Computed values

[DFT (LDA)] InGaAl2O6 (space group R3), -3% uniaxial strain along [11-20] (remark: doubtful): hole mass (harmonic mean over directions) = 2.157 m_e
[DFT-PBE] WMo (space group Cmmm), +3% biaxial strain in the (010) plane: lowest optical phonon at the zone centre (negative if imaginary) = 110.1 cm⁻¹
[GW (G0W0@LDA)] HfSnSSe3 (space group P3m1): calculated band gap = 0.63 eV
[DFT (LDA)] MnFeCo2 (space group Imm2), +2.4% biaxial strain in the (001) plane: magnetic moment = 2.29 μB per atom
[DFT-PBEsol] PrScAgZn (space group P4mm): magnetic moment = 0.63 μB per atom
[DFT-PBE] ordered AlAs0.5Sb0.5 (space group R3m), +1.6% biaxial strain in the (0001) plane, other dimensions held: energy relative to the unstrained cell = 5.573 meV/atom, mean in-plane stress, positive in tension = 2.047 GPa
[DFT-r2SCAN] Zn3S2Se (space group P-3m1): density of states within about 0.2 eV of the Fermi level = 0.120 states/eV per atom
[B3LYP] RbBaI3 (space group Pnma): calculated smallest direct gap = 5.027 eV
[DFT-PBE] In2Ga2AlP5 (space group R3m), at 0.5 GPa: lattice constant a = 4.013 Å, lattice constant c = 49.30 Å, density = 3.992 g/cm³, mean distance to the nearest neighbour = 2.413 Å, shortest distance from Ga to its first shell of neighbours = 2.371 Å, longest distance from Ga to its first shell of neighbours = 2.435 Å
[MACE-MPA-0 (machine-learned potential)] AlGaMgSe4 (space group R3m): bulk modulus = 39 GPa
[DFT-PBE] CsH2AsO4 (cesium dihydrogen arsenate) (space group P21/m), +0.5% uniaxial strain along [100]: longest distance from Cs to its first shell of neighbours = 3.760 Å, mean transverse strain = -0.096 %
[DFT-PBE] zinc aluminate spinel (space group Fd-3m), -1.5% biaxial strain in the (001) plane: static dielectric constant = 9.1; vs measured: unstrained ZnAl2O4 (Fd-3m): static permittivity 8.5 (microwave dielectric measurement)
[DFT-PBE] Pb3Hf3N8 (space group Imm2): lowest optical phonon at the zone centre (negative if imaginary) = 30.65 cm⁻¹
[DFT-r2SCAN] ordered Ga0.5Al0.5As (space group P1), P1 order: formation energy = -0.54 eV per atom
[r2SCAN+rVV10] CsCl-type LiAg (space group Pm-3m) (remark: doubtful): mean Fermi velocity = 10.55 10⁵ m/s
[DFT-PBEsol] PbZnSSe (space group Pmm2), on the lattice of PbCdSSe: mean distance to the nearest neighbour = 2.600 Å, mean distance from the Zn site to its 4 nearest neighbours = 2.602 Å